At the revPBE level, Nb₂CAs MAX phase shows a DOS near E_F (about ±0.2 eV) of 0.360 states/eV per atom.
At the PBE+rVV10L level, NiAs-type palladium antimonide ((0001) biaxial strain, ε_∥ = +3%, ε_⊥ = 0) shows a DOS near E_F (about ±0.2 eV) of 0.515 states/eV per atom, an average Fermi velocity of 7.536 10⁵ m/s, an E_strain of 26.83 meV per atom and an average in-plane stress (σ_xx + σ_yy)/2 (tensile > 0) of 6.273 GPa.
According to r2SCAN meta-GGA, InZnSb (P4/nmm) has a DOS near E_F (about ±0.2 eV) of 0.334 states/eV per atom, an orientationally averaged unscreened plasma frequency of 5.741 eV, an ω_p (basal plane) of 6.489 eV, an intraband plasma frequency ω_p (E ∥ c) of 3.827 eV, an orientationally averaged ρλ figure of merit of 14.90 10⁻¹⁶ Ω m² and an ab-plane ρ × λ of 11.81 10⁻¹⁶ Ω m².
At the GGA-PBE level, alpha-tin ((001) biaxial strain, ε = +0.5%) shows a DOS near E_F (about ±0.2 eV) of 0.062 states/eV per atom, an E_strain of 0.326 meV per atom and an average in-plane stress (σ_xx + σ_yy)/2 (tensile > 0) of 0.257 GPa.
At the r2SCAN meta-GGA level, A15 trivanadium silicide (Pm3̄n) shows a DOS near E_F (about ±0.2 eV) of 1.412 states/eV per atom.
At the optB86b-vdW level, NaZnSb (sodium zinc antimonide) (P4/nmm) (under 1 GPa pressure) shows a DOS near E_F (about ±0.2 eV) of 0.107 states/eV per atom.
At the DFT-LDA level, hcp sodium shows a DOS near E_F (about ±0.2 eV) of 0.439 states/eV per atom, an average Fermi velocity of 10.91 10⁵ m/s, a polycrystalline shear modulus in the Voigt-Reuss-Hill approximation of 3.32 GPa, a VRH Young's modulus of 8.89 GPa, an elastic constant C11 of 14.58 GPa and an elastic constant C12 of 8.97 GPa. In the lab, Na (Im-3m) shows a Young's modulus of 3.9 GPa (polycrystal, 295 K, nanoindentation). In the lab, Na (bcc, Im-3m) shows a shear modulus of 2.53 GPa (298 K).
According to GGA-PBEsol, Ag1 Ir1 Mo1 Ru1 (P3m1) has a DOS near E_F (about ±0.2 eV) of 0.755 states/eV per atom, an average Fermi velocity of 4.755 10⁵ m/s, a polycrystalline shear modulus in the Voigt-Reuss-Hill approximation of 94.35 GPa, a VRH Young's modulus of 251.3 GPa, an elastic constant C11 of 435.9 GPa and an elastic constant C12 of 221.7 GPa.
According to rev-vdW-DF2, Ag2 In1 Ti1 (Fm3̄m) has a DOS near E_F (about ±0.2 eV) of 0.585 states/eV per atom and an average Fermi velocity of 3.788 10⁵ m/s.
At the LDA (VWN) level, HfTaN2 (P-6m2) shows a DOS near E_F (about ±0.2 eV) of 0.320 states/eV per atom and an average Fermi velocity of 4.984 10⁵ m/s.
At the GGA-PBE level, Al (Fm-3m) shows a DOS near E_F (about ±0.2 eV) of 0.390 states/eV per atom, an average Fermi velocity of 14.97 10⁵ m/s, an orientationally averaged unscreened plasma frequency of 12.43 eV and an orientationally averaged ρλ figure of merit of 5.061 10⁻¹⁶ Ω m². Experiment gives it a plasma energy of 12.5 eV (by fitting optical data) and a product of resistivity and mean free path of 7.6 10⁻¹⁶ Ω m² (single crystal, by Fuchs' model, residual resistivity against thickness).
At the GGA-PBE level, rock-salt titanium nitride (under 3 GPa pressure) shows a DOS near E_F (about ±0.2 eV) of 0.420 states/eV per atom and an average Fermi velocity of 7.065 10⁵ m/s.
At the GGA-PBEsol level, delta-TiH2 (Fm-3m) (-1.5% biaxial strain in the (001) plane) shows a DOS near E_F (about ±0.2 eV) of 0.490 states/eV per atom, an average Fermi velocity of 2.028 10⁵ m/s, an orientationally averaged unscreened plasma frequency of 2.988 eV, an ω_p (basal plane) of 3.054 eV, an intraband plasma frequency ω_p (E ∥ c) of 2.851 eV and an orientationally averaged ρλ figure of merit of 13.08 10⁻¹⁶ Ω m².
At the r2SCAN meta-GGA level, ZrTi3N2 (Amm2) shows a DOS near E_F (about ±0.2 eV) of 0.455 states/eV per atom, a polycrystalline shear modulus in the Voigt-Reuss-Hill approximation of 117.4 GPa, a VRH Young's modulus of 295.7 GPa, an orientationally averaged unscreened plasma frequency of 3.639 eV, an orientationally averaged ρλ figure of merit of 14.32 10⁻¹⁶ Ω m² and an isotropic Poisson ratio (VRH) of 0.259.
At the GGA-PBE level, rock-salt hafnium nitride (Fm3̄m) (under uniaxial strain of +0.8% in the [110] direction) shows a DOS near E_F (about ±0.2 eV) of 0.311 states/eV per atom, an average Fermi velocity of 10.65 10⁵ m/s, an orientationally averaged unscreened plasma frequency of 9.108 eV, an orientationally averaged ρλ figure of merit of 6.583 10⁻¹⁶ Ω m², an E_strain of 0.819 meV per atom and a uniaxial normal stress (compression negative) of 2.814 GPa. In experiments on HfN (Fm-3m), the plasma energy is 8.01 eV (film, 295 K, Drude-Lorentz fit to published optical spectra).
At the LAK level, Hf1 N3 Zr2 (I4/mmm) shows a DOS near E_F (about ±0.2 eV) of 0.295 states/eV per atom.
According to GGA-PBEsol, purple plague (AuAl₂) (Fm3̄m) ((001) biaxial strain, ε = -1%) has a DOS near E_F (about ±0.2 eV) of 0.303 states/eV per atom, an average Fermi velocity of 10.77 10⁵ m/s, an orientationally averaged unscreened plasma frequency of 7.680 eV, an ω_p (basal plane) of 7.605 eV, an intraband plasma frequency ω_p (E ∥ c) of 7.827 eV and an orientationally averaged ρλ figure of merit of 9.956 10⁻¹⁶ Ω m².
At the DFT-LDA level, fluorite-type lutetium dihydride shows a DOS near E_F (about ±0.2 eV) of 0.196 states/eV per atom and an average Fermi velocity of 7.062 10⁵ m/s.
At the LDA (VWN) level, ordered PtGe₀.₅Si₀.₅ (P4/mmm) shows a DOS near E_F (about ±0.2 eV) of 0.480 states/eV per atom and an average Fermi velocity of 6.787 10⁵ m/s.
According to GGA-PBEsol, TiNb2C3 (P-3m1) has a DOS near E_F (about ±0.2 eV) of 0.334 states/eV per atom, a polycrystalline shear modulus in the Voigt-Reuss-Hill approximation of 211.0 GPa, a VRH Young's modulus of 513.2 GPa, an elastic constant C11 of 577.5 GPa, an elastic constant C12 of 150.1 GPa and an elastic constant C13 of 180.6 GPa.
According to GGA-PBEsol, B1 In3 Sb4 (P4̄3m) has a DOS near E_F (about ±0.2 eV) of 0.088 states/eV per atom, a polycrystalline shear modulus in the Voigt-Reuss-Hill approximation of 23.85 GPa, a VRH Young's modulus of 62.00 GPa, an elastic constant C11 of 73.34 GPa, an elastic constant C12 of 40.69 GPa and an elastic constant C44 of 30.76 GPa.
According to vdW-DF, Ti₂AlC MAX phase (P6₃/mmc) has a DOS near E_F (about ±0.2 eV) of 0.341 states/eV per atom.
At the LDA (VWN) level, rock-salt TaC (Fm-3m) (at 2 GPa) shows a DOS near E_F (about ±0.2 eV) of 0.309 states/eV per atom and an average Fermi velocity of 9.734 10⁵ m/s.
At the r2SCAN meta-GGA level, Au1 In1 Pd2 (P3m1) shows a DOS near E_F (about ±0.2 eV) of 0.442 states/eV per atom and an average Fermi velocity of 6.092 10⁵ m/s.
At the revPBE level, TiB2 (P6/mmm) (on the lattice of MgB2) shows a DOS near E_F (about ±0.2 eV) of 0.138 states/eV per atom.
According to GGA-PBE, C1 N1 Nb4 Si2 (P3̄m1) has a DOS near E_F (about ±0.2 eV) of 0.412 states/eV per atom.
According to GGA-PBEsol, In3 Rh1 (Pm3̄m) (remark: doubtful) has a DOS near E_F (about ±0.2 eV) of 0.667 states/eV per atom.
According to GGA-PBE, 1T-palladium ditelluride (under 1 GPa pressure) has a DOS near E_F (about ±0.2 eV) of 0.493 states/eV per atom and an average Fermi velocity of 6.483 10⁵ m/s.
According to rVV10, A15 Nb3Ga (Pm-3n) has a DOS near E_F (about ±0.2 eV) of 1.521 states/eV per atom.
According to r2SCAN meta-GGA, N2 V1 W1 (P6̄m2) has a DOS near E_F (about ±0.2 eV) of 0.489 states/eV per atom, an average Fermi velocity of 4.382 10⁵ m/s, an orientationally averaged unscreened plasma frequency of 5.392 eV, an ω_p (basal plane) of 5.285 eV, an intraband plasma frequency ω_p (E ∥ c) of 5.600 eV and an orientationally averaged ρλ figure of merit of 7.896 10⁻¹⁶ Ω m².
According to DFT-LDA, PbSe₂ (lead diselenide) (P4₂/mnm) has a DOS near E_F (about ±0.2 eV) of 0.894 states/eV per atom.
At the GGA-PBE level, Al1 Cu3 (Pmmm) (in the NiCu₃ lattice) shows a DOS near E_F (about ±0.2 eV) of 0.280 states/eV per atom.